At the DFT-PBEsol level, Ba2ZnCdO2S2 in Cm shows a cell volume per atom of 22.1 Å³ per atom.
At the HISS level, the (11-20) facet of Ca3La2 in R-3m (film 5.6 angstroms in thickness) shows a calculated band-gap energy of 0.00 eV.
At the EV93 level, the (11-20) facet of AcScTeO6 in P312 (film 10.7 angstroms in thickness) shows an ionization potential (IP) of 6.10 eV.
According to HISS, Ti2Ag3 in I4/mmm has a cell volume per atom of 17.9 Å³ per atom.
According to rev-vdW-DF2, the (101) facet of Y4AgZn in P4/mmm (film 10.2 angstroms in thickness) has an E_vac − EF of 3.10 eV.
At the MACE-MPA-0+D3(BJ) (machine-learned potential) level, AlIn2Si3C3N3 in P31m shows a formation enthalpy of -0.40 eV/atom.
According to DFT-r2SCAN, a (110) slab of ordered Ta2W0.5Mo0.5 (approximately 9 Å thick, with Cr on the outermost W sites) (remark: doubtful) has an E_vac − EF of 4.68 eV.
According to DFT-PBEsol, a (001) film of Ni3P (about 10 Å thick, with Co for the outermost Ni) has a ⟨dNN⟩ of 2.190 Å, a thickness between the outermost atoms of 8.717 Å and a distance from a substituted site to the nearest host atom in the film of 2.131 Å.
At the EAM (force field) level, Ni3Ag3Al2 in Pmm2 shows a cell volume per atom of 15.1 Å³ per atom.
At the DFT-PBEsol level, Heusler NbRu2Al shows a N(E) within ~0.4 eV of EF of 0.128 states/eV per atom.
At the N12 level, substitutional Sn on the Si site (site 5 of 8) in Ge3Si8C in P3m1 (substitution level 1/32) (remark: doubtful: it includes the strain energy of another functional's geometry) shows a substitution energy E_sub of 1.00 eV.
According to DFT-PBEsol, a neutral vacancy on the Te sublattice in Ca3NTe in Pm-3m (pure-element reservoirs, 40-atom supercell) has a formation energy E_f of 3.63 eV.
At the DFT (LDA) level, a (001) slab of Au2SnBi (thickness ≈ 8 Å, indexed as {10-10} in the underlying hexagonal cell, Sb substituted for the outermost Bi) shows a N(E) within ~0.2 eV of EF of 0.472 states/eV per atom.
According to DFT-HSE06, Mg2CdZnSe4 in Cm has a calculated minimum vertical band gap of 2.586 eV.
At the AM05 level, Rh substituting for W in tetragonal WO3 in P4/ncc (1 in 8) (remark: doubtful: the moment doesn't fit the electron count, so bands are partly filled on this k-mesh) shows a calculated E_gap (HOMO-LUMO) of 0.000 eV.
According to SOGGA, Nb10LiGa7 in P1 (middle pair) has a N(E) within ~0.4 eV of EF of 0.590 states/eV per atom.
According to DFT-HSE06, Ni3Al in P63/mmc has a N(E) within ~0.4 eV of EF of 0.367 states/eV per atom, a spin polarisation near the Fermi level of -26.27 % and a maximum site-projected spin moment of 0.543 Bohr magnetons. In experiments on Ni3Al (cubic Cu3Au type (L1_2), Pm-3m), the ordered moment is 0.075 μB (for Ni, magnetisation).
At the DFT-r2SCAN level, a neutral Se interstitial in Pb3SSe2 in C2/c (pure-element reservoirs, 36-atom supercell) shows a formation energy E_f of 1.60 eV.
At the DFT-HSE06 level, substitutional Hf on the Zr site in Zr3Zn3N in Fd-3m (substitution level 1/12) shows a substitution energy E_sub of 0.16 eV.
At the optB86b-vdW level, a neutral C interstitial defect in CaMgCu in P4/nmm (pure-element reservoirs, 48-atom supercell) (remark: doubtful: it includes the strain energy of another functional's geometry) shows a formation energy E_f of 1.23 eV.
At the DFT-r2SCAN level, substitutional Ti on the Hf site in Cs2Ag2HfSe4 in C222 (substitution level 1/4) shows a calculated largest energy gap near the Fermi level of 2.082 eV and a calculated E_gap (HOMO-LUMO) of 2.082 eV.
According to DFT-HSE06, substitutional vanadium on the Pt site (next to 3 Se and 3 Te) in a sheet of Pt3Se4Te2 (substitution level 1/9) (remark: doubtful) has an EA of 4.83 eV.
According to r2SCAN+D3(BJ)-ATM, substitutional Sn on the In site in Ti2Pd2InSb in Fdd2 (substitution level 1/4) (remark: doubtful: it includes the strain energy of another functional's geometry) has a substitution energy E_sub of -0.11 eV.
At the DFT-r2SCAN level, a neutral vacancy on the Ru sublattice (9-fold site) in Y3NbRu4 in P4/mmm (32-atom supercell) shows an average displacement of first-nearest-neighbor atoms away from the defect site of -0.034 Å and a maximum host-atom displacement Δr_max of 0.155 Å.